NbS2Cl2 [C2/m] by HSE06 -> calculated band gap 2.3 eV; vs lab value: band gap = 1.89 eV (single crystal, 298 K, indirect, optical absorption)
alpha-BiB3O6 [C2] by HSE06 -> calculated band gap 5.4 eV; vs lab value: band gap = 4.55 eV (single crystal)
Sn3Se2S4 [C2/m, No. 12] by HSE06 -> calculated band gap 1.6 eV
tetragonal BiOI [P4/nmm, No. 129] by HSE06+D3 -> calculated band gap 2.4 eV; vs lab value: band gap = 1.86 eV
SnNa2O2 [P21/c, No. 14] by HSE06 -> calculated band gap 2.4 eV
Ga2K2As2O7 [Imm2, No. 44] by HSE06 -> calculated band gap 4.8 eV
Be4RhCaGe2 [P4/mmm, No. 123] by r²SCAN -> calculated band gap 0.0 eV
Ni4Ho3CaB16 [Pm, No. 6] by r²SCAN (remark: 4f levels left out) -> calculated band gap 0.0 eV
LiMo3Se3 [P63/m] by r2SCAN+rVV10 -> calculated band gap 0.0 eV
Ca2Sn2GeTe5 [R-3m] by r²SCAN -> calculated band gap 0.8 eV
CeLi2P2 [P-3m1, No. 164] by HSE06 -> calculated band gap 1.5 eV
CaBa2Br6 [Immm, No. 71] by HSE06 -> calculated band gap 5.4 eV
SrGe2O [P63mc] by r²SCAN -> calculated band gap 0.9 eV
LiOCN [R3m, No. 160] by HSE06+D3 -> calculated band gap 6.4 eV
TiBa3Si2O9 [C2/c, No. 15] by r2SCAN+rVV10 -> calculated band gap 4.5 eV
NaLiSbBr4 [I-4m2] by r2SCAN+rVV10 -> calculated band gap 0.0 eV
K2Li2SiSe4 [C222] by HSE06 -> calculated band gap 2.8 eV
MoSe2 [Pnnm, No. 58] by r2SCAN+rVV10 -> calculated band gap 0.0 eV; vs lab value: MoSe2 (2H, P63/mmc): band gap = 1.1 eV (indirect)
Ga2InAsP2 [Imm2, No. 44] by r2SCAN+rVV10 -> calculated band gap 1.2 eV
NbHfInN4 [Ima2, No. 46] by HSE06 -> calculated band gap 1.8 eV
Ti2ZrO3 [P-62m, No. 189] by r²SCAN -> calculated band gap 0.0 eV
KCuSnSe3 [P2221] by HSE06 -> calculated band gap 1.2 eV; vs lab value: KCuSnSe3 (C2/c): band gap = 1.04 eV
GaB2F7 [Cm, No. 8] by HSE06 -> calculated band gap 6.8 eV
K2MnTe2 [Ibam] by HSE06 -> calculated band gap 3.3 eV